First-principles data

## α-hafnium nitride bromide, at a pressure of 6 GPa
PBE+D3(BJ) results
calculated band gap: 2.10 eV

## cubic cesium lead chloride (Pm$\bar{3}$m, no. 221)
optB88-vdW results
calculated band gap: 2.14 eV

## In2Ga2SSe3 (P3m1)
LDA results
calculated band gap: 0.54 eV

## orthorhombic HAuO$_{2}$ (Pnnm, no. 58), at a pressure of 10 GPa
PBE results
calculated band gap: 0.00 eV

## trigonal calcium nitride chloride (Ca$_{2}$NCl) (P$\bar{3}$m1, no. 164)
HSE06 results
calculated band gap: 3.31 eV

## rhombohedral SnSi$_{3}$ (R3m, no. 160)
PBEsol results
remark: doubtful: the gap is so narrow that the bands may be crossed or inverted
calculated band gap: 0.06 eV

## trigonal lanthanum lutetium oxide (LaLuO$_{3}$) (P3m1, no. 156)
HSE06 results
calculated band gap: 5.77 eV
expt.: LaLuO3 (Pnma): optical gap 5.6 eV (at an unstated temperature, on a single crystal)

## tetragonal PZT 50/50 (Pb$_{2}$ZrTiO$_{6}$) (P4mm, no. 99)
r2SCANh results
calculated band gap: 3.52 eV

## rhombohedral Al$_{2}$GaInO$_{6}$ (R3, no. 146), at a pressure of 2 GPa
PBE results
calculated band gap: 3.08 eV

## hexagonal Ge$_{3}$Si (P6$_{3}$mc, no. 186), (0001) biaxial strain, ε$_{∥}$ = -2.4%, ε$_{⊥}$ = 0
HSEsol results
calculated band gap: 0.75 eV

## monoclinic Ga$_{3}$SbN$_{4}$ (Cm, no. 8)
HSE06@PBE results
calculated band gap: 1.10 eV

## orthorhombic silicon carbide (SiC) (Imm2, no. 44)
HSE06@PBE results
calculated band gap: 1.13 eV
expt.: SiC (α (hexagonal), P63mc): band gap 3.0 eV

## C15b SnCu$_{4}$Mg, under uniaxial strain of +2% in the [110] direction, other dimensions fixed
r2SCAN results
calculated band gap: 0.00 eV

## cubic TaLaBa$_{2}$O$_{6}$ (Fm$\bar{3}$m, no. 225)
HSE06 results
calculated band gap: 4.99 eV

## InAgI$_{2}$, sheet, uniaxial ε = +0.8% along the shortest lattice translation
HSE06@PBE results
calculated band gap: 2.78 eV

## natrite (sodium carbonate)
PBE+D3 results
calculated band gap: 4.10 eV

## orthorhombic Ti$_{2}$ZrHfO$_{8}$ (C222, no. 21)
HSE03 results
calculated band gap: 3.45 eV

## trigonal InZr$_{2}$S$_{3}$ (P$\bar{3}$m1, no. 164)
TPSS results
calculated band gap: 0.00 eV

## marcasite-type osmium diphosphide
PBE results
calculated band gap: 0.76 eV
expt.: optical gap 1.2 eV (ceramic, 298 K, diffuse reflectance)

## PtPdSi2 (Pmn21), at 12 GPa
PBE results
calculated band gap: 0.00 eV

## indium phosphide (InP), under uniaxial strain of -1.5% in the [110] direction, other dimensions fixed
GW (G0W0 from PBE) results
calculated band gap: 1.31 eV
expt.: unstrained InP (F-43m): band gap 1.35 eV (300 K)

## triclinic HgMgAg$_{2}$As$_{2}$S$_{6}$ (P1, no. 1), under uniaxial strain of -0.75% in the [100] direction
HSE06+D3(BJ) results
calculated band gap: 2.38 eV

## tetragonal LaTeCl (P4/nmm, no. 129), under uniaxial strain of -1.2% in the [110] direction
PBE0 results
calculated band gap: 1.76 eV

## tetragonal ZnCdTe$_{2}$ (P$\bar{4}$m2, no. 115)
r2SCAN+D3(BJ) results
calculated band gap: 1.48 eV